Simulation summary

Q: What does vdW-DF-C09 give for HgBrI (Cmc21) (at 2 GPa) (remark: doubtful)?
A: The volume is 29.6 Å³/atom.

Q: What does MACE-MPA-0 (machine-learned potential) give for CuAlTe2 (Pmn21)?
A: The volume is 28.3 Å³/atom.

Q: What does r²SCAN+D4 give for Sb4N6Se (Pnnm)?
A: The volume is 20.2 Å³/atom.

Q: What does HSE06 give for NiPd5C2 (C2, no. 5)?
A: The volume is 12.5 Å³/atom.

Task: estimate the HSE06 result for HfTiFe3As2 (R3m, no. 160).
Answer: volume 13.2 Å³/atom

Q: What does HSE06 give for Cu2MnHfS4 (I-42m, no. 121)?
A: The volume is 20.8 Å³/atom.

Task: estimate the GGA-PBEsol result for CdHgO2 (I-42d).
Answer: volume 16.9 Å³/atom
Measurements on CdHgO2 (C2/m) find a volume of 15.04 Å³/atom (diffraction).

Q: What does GGA-PBEsol give for CsUCuSe3 (Cmcm, no. 63)?
A: The volume is 27.9 Å³/atom.
In the lab, it shows a volume of 29.22 Å³/atom (153 K, diffraction).

Task: estimate the PBEsol0 result for SnZnSe2 (I-42d).
Answer: volume 24.7 Å³/atom

Task: estimate the GGA-PBEsol result for In6AlN3As4 (R3m, no. 160).
Answer: volume 17.4 Å³/atom

Task: estimate the r²SCAN+D3(BJ) result for LiH3N3C3Se3Cl (R3m, no. 160) (P = 8 GPa).
Answer: volume 14.2 Å³/atom

Task: estimate the SevenNet-0 (machine-learned potential) result for LaAsS4 (I41/a, no. 88).
Answer: volume 23.7 Å³/atom

Q: What does r²SCAN give for PtCo5Al6 (Cmmm, no. 65) (P = 4 GPa)?
A: The volume is 11.7 Å³/atom.

Q: What does r²SCAN give for Sr2IrGe (R3m)?
A: The volume is 33.1 Å³/atom.

Q: What does HSE06 give for TaVW6 (Cmmm, no. 65)?
A: The volume is 15.7 Å³/atom.

Task: estimate the LDA result for CrCo3 (Pm-3m).
Answer: volume 9.9 Å³/atom